DFT results

niobium tin sulfide NbSn₂S₆ [#164], substitutional Cl impurity at the S site (ClS) (site 1 of 3), substituted fraction x = 1/24 by DFT-r2SCAN => density of states within about 0.4 eV of the Fermi level 0.349 states/eV per atom
MgO [Fm-3m], (110) surface, 4.5 Å film by DFT-r2SCAN => electron affinity 2.76 eV [observed: MgO (rocksalt, Fm-3m): electron affinity 0.85 eV (300 K)]
In2AlGaS2Se2 [Pm] by PBE+rVV10L => electron effective mass 0.15 m_e
La₂YH₆F₃ [#166] by DFT-PBEsol => bulk modulus 63 GPa
lutetium scandium nitride Lu₃Sc₂N₅ [#166], substitutional O impurity at the N site (ON) (site 1 of 3), O doping level: 20% by DFT-PBE => lattice constant a 3.292 Å, lattice constant c 40.20 Å, mean distance from the doped site to its 6 nearest neighbours 2.400 Å, change in volume per atom -0.709 %
CdZn4O5 [Cm], neutral Zn vacancy (site 2 of 4), 30-atom cell by DFT-PBEsol (remark: doubtful: the moment doesn't fit the electron count, so bands are partly filled on this k-mesh) => net spin moment of the cell 1.752 μB, largest spin moment on one atom 0.283 μB
Sr₂Pd₄BiAsP₂ [#38] by DFT-PBEsol => density of states within about 0.4 eV of the Fermi level 0.398 states/eV per atom, energy of mixing from SrPd2AsP and SrPd2BiP in the I4mm structure -1.313 meV/atom
cadmium zinc oxide CdZnO₂ [#26], (010) face, 6.1 Å thick by DFT-PBE => ionization potential 5.84 eV
Zn₃S₂Se [#156], substitutional P impurity at the S site (PS) (site 2 of 2), substituted fraction x = 1/8 by DFT-PBE (remark: doubtful) => net spin moment of the cell 0.222 μB, largest spin moment on one atom 0.073 μB
pseudobrookite-type trititanium pentoxide, (001) face, 5.0 Å thick by DFT-r2SCAN => ionization potential 4.87 eV
KCaCO₃F [#187], (11-20) face, 12.7 Å thick by DFT-HSE06 => electron affinity 1.46 eV
scandium niobium sulfide ScNbS₄ [#10] by optB88-vdW => formation energy -1.61 eV/atom
AgCl (silver chloride) [#186], (10-10) face, 3.6 Å thick by DFT-PBEsol => electron affinity 3.79 eV [observed: AgCl (Fm-3m): electron affinity 3 eV]
2H-TaS2 [P63/mmc] by DFT (LDA) => density of states within about 0.2 eV of the Fermi level 0.754 states/eV per atom
intermetallic SrCa₃Mg₈ [#156] by PET-MAD-S 1.6 (machine-learned potential) => formation energy -0.14 eV/atom
InAlBi2 [R-3m] by PET-OMat-S (machine-learned potential) => formation energy 0.14 eV/atom
Zn₅S₂Se₂Te [#119] by AM05 (remark: doubtful) => hole mass (harmonic mean over directions) 0.527 m_e
GaAlAsSb [#156], (11-20) face, 6.3 Å thick by PET-MAD-S 1.6 (machine-learned potential) => surface energy 0.56 J/m2
intermetallic CuAl₇ [#12], neutral Cu vacancy (VCu), Al-rich limit, 32-atom supercell by DFT-PBEsol => formation energy 0.74 eV
TaW2ReSe8 [Pmm2], V substituting for W (site 1 of 2), 1 in 4 by DFT-PBE => density of states within about 0.4 eV of the Fermi level 0.432 states/eV per atom, spin polarisation near the Fermi level 2.72 %, net spin moment of the cell 0.329 μB, largest spin moment on one atom 0.158 μB
TiTaRu2 [P4/mmm], (110) surface, 8.7 Å film by DFT-PBEsol => surface energy 2.54 J/m2
gallium lutetium scandium oxide Ga₂LuScO₆ [#8] by DFT-r2SCAN (remark: doubtful: it includes the strain energy of another functional's geometry) => formation energy -2.85 eV/atom
intermetallic FeNi₂ [#139] by DFT (LDA) => magnetic moment 1.27 μB/atom [observed: FeNi2 (alloy, Fm-3m): saturation moment per atom 1.444 μB (2 K, SQUID)]
sodium manganese oxide Na₂Mn₃O₇ [#2], substitutional H impurity at the O site (HO) (site 5 of 7), substituted fraction x = 1/14 by PBE0 (remark: doubtful) => computed widest gap near the Fermi level 2.498 eV
silver selenide AgSe [#216], (110) face, 6.3 Å thick by DFT-PBE => mean distance to the nearest neighbour 2.531 Å, distance between the film's outermost nuclei 4.577 Å, shortest distance between two atoms 2.512 Å
LiVO2 [R-3m] by PET-MAD-S 1.6 (machine-learned potential) => volume 8.2 Å³/atom
zinc-blende AlP [F-43m], (110) surface, 17.4 Å film by PBE+D3(BJ) => electron affinity 4.58 eV
gallium aluminum arsenide Ga₂AlAs₃ [#1], substitutional Mg impurity at the Al site (MgAl) (site 1 of 2), substituted fraction x = 1/4 by PET-OMat-S (machine-learned potential) => substitution energy 0.55 eV
scheelite-type hafnium germanate, (001) face, 10.4 Å thick by DFT-PBE => ionization potential 7.54 eV
Cu [Fm-3m], (110) surface, 18.9 Å film by PBE+D3(BJ) => work function 4.33 eV [observed: work function 4.48 eV (fcc, single crystal, (110) face, photoemission)]
C15 NbCo₂ by DFT-PBE => lattice constant a 6.731 Å [observed: a = 6.758 Å (C15 Cu2Mg type)]
Cd4ZnHg3Se8 [Cm] by DFT-PBE => mean distance from Hg to its 4 nearest neighbours 2.703 Å, mean distance from Zn to its 4 nearest neighbours 2.518 Å